Calculated properties

compound, symmetry, case, functional, remark, result, experimental value
monoclinic CsBrClF, Cm, -, r2SCAN+rVV10, -, calculated E_g (direct) 2.79 eV, -
cubic Nb6PdAs, Pm-3, -, GGA-PBEsol, -, enthalpy of formation -0.2 eV/atom, -
cubic RbSbO3, Fd-3m, temperature: 300, "Boltzmann equation in PET-MAD, on a structure that the potential relaxed and DFT didn't", -, "mean lattice thermal conductivity κ_L at 300 K (BTE, machine learning potential) 2.37 W/(m K); κ_ph at 300 K along the most thermally conductive direction, from the BTE using a machine learning potential (MLP) 2.37 W/(m K); κ_L along the lowest-κ direction at 300 K (MLIP, BTE) 2.37 W/(m K); anisotropy factor κ_lat(max)/κ_lat(min) at T = 300 K from the BTE with MLIP force constants 1.00; average isotopically pure lattice thermal conductivity at 300 K (BTE, machine-learning potential) 2.38 W/(m K); MLIP-BTE average phonon linewidth normalized by frequency at 300 K 5.8 %", -
rhombohedral Li3BaCd2P3, R3m, -, HSE, -, calculated band-gap energy 1.4 eV, -
Rb2CaHf3O8, R-3m, -, r²SCAN, -, density 5.92 g/cm^3; ΔE vs. competing phases 61 meV per atom; E_coh per atom 6.47 eV/atom, -
MgZn2-type ZrTc2, -, -, r²SCAN, -, enthalpy of formation -0.4 eV/atom, -
orthorhombic Na3PO4, Pmn21, -, a learned potential, -, energy above this phase of the lowest-lying other polymorph found by crystal structure prediction (both optimised with a machine-learned force field) -7 meV per atom, -
tetragonal Ba2NiPdH6, I4/mmm, spin polarization neglected, r²SCAN, -, density 5.80 g/cm^3; E_coh per atom 3.19 eV/atom, -
tetragonal RhVO4, I41md, -, r²SCAN, -, magnetic moment 0.0 μ_B/atom, -
N-phase NaNbO3, -, -, r2SCAN+rVV10, -, pressure derivative of the average refractive index (dn/dP) 6.12 10⁻³ per GPa; max. stress optical coefficient (SOC) 48 per TPa; highest AO figure of merit for longitudinal acoustic waves 10.88 10⁻¹⁵ s³/kg; max. Brillouin FOM (n⁷p²/ρv) 886.4 10⁻⁹ m² s/kg, -
In2ZrBr6, R-3, -, "an independent-particle absorption spectrum (r2SCAN+rVV10, shifted to HSE06's gap)", -, refractive-index anisotropy at 589 nm 0.155; index of refraction n for 589 nm light 2.41; calculated absorption onset offset E_onset − E_g 0.18 eV, -
orthorhombic BaZnF4, Cmc21, -, r²SCAN, -, high-frequency dielectric constant ε_∞ 2.41; lowest zone-center optical phonon frequency 53 cm⁻¹; ω_max(Γ) with LO–TO splitting 499 cm⁻¹; average frequency of the IR-active modes 81 cm⁻¹, -
orthorhombic CsAlBr4, Pnma, -, r2SCAN+rVV10, -, mean atomic volume 36 Å³ per atom, "volume 38.05 Å³/atom (293 K, diffraction)"
cubic DyTaOs2, Fm-3m, -, "PBEsol, at 300 K with vibrations", -, PBEsol volume at 300 K including vibrational effects 17.14 Å³ per atom, -
monoclinic HgV2O6, C2/m, -, HSE, -, calculated band-gap energy 3.9 eV, -
Ta2NbAlB8, P6/mmm, -, r²SCAN, -, density 8.71 g/cm^3; E_coh per atom 6.83 eV/atom; N(E_F) 0.24 per eV per atom, -
trigonal PbTaSbO6, P312, -, HSE, -, calculated band-gap energy 3.1 eV, -
MgPtGe, F-43m, -, r²SCAN, -, mean atomic volume 18 Å³ per atom, -
rhombohedral MgAl3Te4I, R3m, -, HSE, -, calculated E_g (direct) 2.07 eV, -
monoclinic Sb5Te4, C2/m, "wavelength: 633, thickness: 10", "PBEsol, for the best-conducting or the mean polarisation", above a zero of ε1 at 1.34 eV that is too damped to count, lowest plasmon energy for the most conductive or the average polarisation 16.23 eV, -
Hf2Ti2Nb3H, I-4m2, -, r²SCAN, -, mean atomic volume 17 Å³ per atom, -
orthorhombic ScIrHCl, Cmcm, -, r2SCAN+rVV10, -, enthalpy of formation -0.9 eV/atom, -
orthorhombic BN, Imm2, -, r2SCAN+D4, -, enthalpy of formation -1.3 eV/atom, "BN (phase not stated): formation enthalpy -60.7 kcal/mol (powder, 298 K, combustion calorimetry)"
Ba2PdAl7, P4mm, -, "r2SCAN, for the best-conducting or the mean polarisation", above a zero of ε1 at 1.13 eV that is too damped to count, lowest plasmon energy for the most conductive or the average polarisation 11.80 eV, -
tetragonal YbIrIn5, P4/mmm, -, linear response in PBEsol, -, λ_e-ph 0.23, -
orthorhombic LuCuS2, Pnma, -, HSE, -, magnetic moment 0.0 μ_B/atom, -
YCI, C2/m, -, r2SCAN+rVV10, -, enthalpy of formation -1.1 eV/atom, -
monoclinic LaIBr2, P21/m, -, a fit to the RPA's screening (on r2SCAN's bands), -, screening wave vector 1.22 Å⁻¹, -
tetragonal NiCuSb, P4/nmm, -, r²SCAN, -, enthalpy of formation -0.1 eV/atom, -
monoclinic Ho2MgTiO6, P21/m, -, r²SCAN, -, enthalpy of formation -3.6 eV/atom, -
rhombohedral Be(OH)F, R3, -, r2SCAN+rVV10, -, enthalpy of formation -2.5 eV/atom, -
hexagonal K2ZnSbCl, P63/mmc, -, HSE, -, mean atomic volume 32 Å³ per atom, -